First-principles data

ordered Ga0.25Al0.75Sb(11-20) surface in No. 160 (6.6 Å thick film) was studied in LDA (remark: doubtful: the gap is so narrow that the bands may be crossed or inverted), where its computed min. direct gap equals 0.242 eV. Within PBEsol, C40 niobium disilicide(0001) surface (8.8 Å thick film) is found to have a WF of 4.06 eV. As measured, NbSi2 (P6222) has a work function of 4.34 eV. Within PBEsol, a nitrogen-for-carbon substitution (next to 6 V) in MnVCS in No. 156 (doped with 25% nitrogen) is found to have an electronic DOS in a window of about ±0.4 eV centered on the Fermi energy of 0.698 states/eV per atom, a DOS spin polarization near EF of 4.04 %, a M_tot per cell of 7.736 Bohr magnetons and a largest atomic spin magnetic moment of 2.029 Bohr magnetons. Within PBE, the (11-20) surface of WC-type NbN in P-6m2 (5.9 Å film) is found to have a mean nearest-neighbour distance of 2.119 Å, a film thickness t from the outermost nuclear positions of 4.234 Å and a closest atom–atom distance of 2.057 Å. aluminum arsenide(001) surface in No. 205 (7.0 Å thick film) was studied in MACE-MPA-0+D3(BJ) (machine-learned potential), where its specific surface energy equals 0.62 J/m2. Fe substituting for Pt (next to 3 S, 1 Se and 2 Te) in Pt3TeS3Se2 in Cm (1 in 9) was studied in rev-vdW-DF2, where its substitutional energy equals 0.26 eV. Within rSCAN, a sheet of tetradymite-type Sb2SeTe2 (3-layer stack) is found to have an ionization energy of 4.72 eV. Within r²SCAN, a titanium-for-chromium substitution in Z phase (NbCrN) (1/8 substitution) is found to have a substitutional energy of -0.76 eV. NbPS in No. 71 was studied in PBE, where its electronic DOS in a window of about ±0.2 eV centered on the Fermi energy equals 0.587 states/eV per atom. CoNiSi2As2(11-20) surface in No. 160 (6.1 Å thick film) was studied in LDA (remark: doubtful: it includes the strain energy of another functional's geometry), where its specific surface energy equals 1.08 J/m2. The neutral nitrogen self-interstitial in rock-salt titanium mononitride in No. 225 (N-rich limit, 32-atom supercell) was studied in PET-MAD-S 1.6 (machine-learned potential), where its formation energy E_f equals 4.55 eV. The (110) surface of Co2CrSi in Fm-3m (4.0 Å film) was studied in BLYP (remark: doubtful: it includes the strain energy of another functional's geometry), where its specific surface energy equals 1.61 J/m2. A phosphorus-for-oxygen substitution in CaAg2GeO4 in No. 121 (1/16 substitution) was studied in PBEsol (remark: doubtful), where its M_tot per cell equals 0.333 Bohr magnetons and its largest atomic spin magnetic moment equals 0.051 Bohr magnetons. Within PBEsol+U, a (10-10) film of dititanium oxide (≈10 Å thick, Ti → Co substitution at the outermost Ti sites) is found to have an electronic DOS in a window of about ±0.2 eV centered on the Fermi energy of 0.286 states/eV per atom, a DOS spin polarization near EF of 15.20 % and a largest atomic spin magnetic moment of 1.748 Bohr magnetons. Within PBEsol, CeNiAs in P63/mmc is found to have a net magnetic moment μ of 0.25 μB per atom. Pb4SnSe5(010) surface in No. 166 (6.4 Å thick film) was studied in PBEsol, where its computed energy band gap equals 0.00 eV. Within PBEsol, a chlorine-for-tellurium substitution (site 2 of 2) in ordered Cd0.4Zn0.6S0.6Te0.4 in No. 160 (1/8 substitution) (remark: doubtful) is found to have a substitutional energy of 0.28 eV. Within PBE+D3(BJ), As substituting for Se (next to 6 Sb) in BiSb3Se3Te3 in Cm (1 in 9) is found to have a substitutional energy of 1.03 eV. Within PBEsol, S substituting for N (site 2 of 2) in Hf5C2N3 in C2/m (1 in 9) is found to have an electronic DOS in a window of about ±0.4 eV centered on the Fermi energy of 0.244 states/eV per atom. Within vdW-DF-cx, CuRu3(111) surface in No. 221 (6.5 Å thick film) is found to have an electronic DOS in a window of about ±0.2 eV centered on the Fermi energy of 1.575 states/eV per atom, a DOS spin polarization near EF of 3.33 % and a largest atomic spin magnetic moment of 0.327 Bohr magnetons. ZrTa2Si6 in No. 21 was studied in PBEsol, where its cell volume per atom equals 15.0 Å3/atom. Within HSE06, BAlN2(11-20) surface in No. 156 (7.1 Å thick film) is found to have an EA of 2.15 eV. Within HSE06@PBE, a sheet of GeBiSbSe4 (remark: doubtful) is found to have an EA of 4.77 eV. ordered Mg0.25Cd0.25Zn0.5Te(010) surface in No. 8 (6.7 Å thick film) was studied in WC, where its ionization energy equals 5.39 eV. The (001) face of karrooite (magnesium dititanate) (15.2 Å thick film) was studied in AM05, where its EA equals 3.83 eV. ordered Ba0.5Sr0.5ZrO3(100) surface in No. 121 (5.9 Å thick film) was studied in PBE, where its computed min. direct gap equals 3.646 eV. Within PBE, Ga2LuAlO6 in No. 146 is found to have an electron effective mass of 0.30 m0. Within r²SCAN, ordered Al0.125In0.125Ga0.75N in No. 1 is found to have an Al–neighbour distance averaged over the 4 closest atoms of 1.899 Å. ordered Cd0.5Zn0.5Se in No. 160 was studied in HSE06@PBE, where its computed energy band gap equals 1.43 eV. As measured, Cd0.5Zn0.5Se (alloy, F-43m) has a band gap of 2.1 eV (experimental value quoted from Adachi's 2009 compilation). Within PET-OMAD-S+D3(BJ) (machine-learned potential), wurtzite magnesium telluride(10-10) surface in No. 186 (4.0 Å thick film) is found to have a specific surface energy of 0.46 J/m2. stannic oxide(110) surface in No. 122 (8.3 Å thick film) was studied in PBE, where its specific surface energy equals 0.22 J/m2. Within MACE-MPA-0 (machine-learned potential), neutral interstitial oxygen in Ge5Si2 in No. 2 (Ge-rich limit, 28-atom supercell) is found to have a formation energy E_f of -2.09 eV.